Calculated properties

| Compound | Space group | Case | expt. | Theory | Remark | Result |
|---|---|---|---|---|---|---|
| Ca6WMoO12 | R-3, No. 148 | - | - | DD-r2SCANH with spin-orbit coupling | - | theoretical band gap 5.26 eV |
| NaNdS2 | R-3m, No. 166 | (10-14) surface plane | - | r²SCAN | 4f levels left out | ionization energy 5.23 eV |
| Na2SrMg(PO4)2 | P21/c, No. 14 | - | - | r²SCAN | - | net moment 0.00 μB/atom |
| Mg4CdZnN4 | R-3m, No. 166 | - | - | HSE06 | - | theoretical least direct gap 2.22 eV |
| Cs2Pb4O7 | P-3, No. 147 | - | - | r²SCAN | - | net moment 0.00 μB/atom |
| GeAs | P3m1, No. 156 | - | - | r2SCAN+D4 | - | energy of formation 0.04 eV/atom |
| alpha-AuSe | C2/m | - | volume = 23.11 Å³/atom (diffraction) | r2SCAN+rVV10 | - | volume 23.6 Å³/atom |
| Mn3GeN | Pm-3m, No. 221 | - | - | r²SCAN | - | volume 12.8 Å³/atom |
| Rb2ReO4 | C2/m, No. 12 | - | - | r²SCAN | - | density 4.90 g/cm³; energy above competing phases 23 meV/atom; cohesive energy 4.84 eV/atom |
| CaGdMg6 | Fm-3m | - | - | r²SCAN | - | largest atomic moment 7.74 μB; magnetisation 0.48 T; size of the spin polarisation at Fermi level 62 %; lead of parallel spins over the best other order 187.9 meV per magnetic atom |
| Lu3YTeSe5 | P1 | - | - | HSE06 | - | theoretical least direct gap 2.29 eV |
| Mo2CoBe3 | P63/mmc, No. 194 | - | - | r²SCAN | - | energy of formation -0.26 eV/atom |
| I2O5 | P21/c, No. 14 | - | - | r²SCAN | - | theoretical band gap 3.22 eV |
| Pt3PbP | P4/nmm, No. 129 | - | - | r2SCAN+rVV10 | - | net moment 0.00 μB/atom |
| Cs2LiInF6 | Fm-3m | start: r²SCAN | - | G0W0 from r2SCAN | - | least direct gap by G0W0 from r2SCAN 9.80 eV; excess of the least direct gap over the band gap by G0W0 from r2SCAN 0.03 eV |
| TiCoH5 | Imm2, No. 44 | - | - | r²SCAN | - | density 3.74 g/cm³; energy above competing phases 142 meV/atom; cohesive energy 3.10 eV/atom |
| EuRh2Be2 | I4/mmm | - | - | PBE | - | largest atomic moment 6.56 μB; magnetisation 0.00 T; size of the spin polarisation at Fermi level 0.0 %; lead of parallel spins over the best other order -3 meV per magnetic atom |
| CsCl-type MgRh | Pm-3m | - | - | r²SCAN | - | shear modulus 66 GPa; Young's modulus 170 GPa |
| LiCuP2O6 | C2/c, No. 15 | - | - | r²SCAN | - | density 3.45 g/cm³; cohesive energy 4.99 eV/atom |
| MnAs2O4 | P21, No. 4 | double counting: following, kelvin: 600 | - | PBEsol+DMFT at 600 K, paramagnetic | - | gap of the paramagnet by DMFT 4.3 eV; paramagnet's largest lasting local moment along one axis by DMFT 4.8 μB; largest instantaneous local moment along one axis by DMFT 4.86 μB |
| BaSrHf2O6 | P42/mcm, No. 132 | - | - | r2SCAN+rVV10 | - | net moment 0.00 μB/atom |
| K6Tl2Pb7 | P1, No. 1 | - | - | r²SCAN | - | volume 43.6 Å³/atom |
| TaMnSi | Pnma | - | - | r²SCAN | - | energy above competing phases -84 meV/atom; states at Fermi level 0.25 per eV per atom |
| Cs4Sn3I2Br10 | P4/m, No. 83 | - | - | r2SCAN+rVV10 | - | energy of formation -1.32 eV/atom |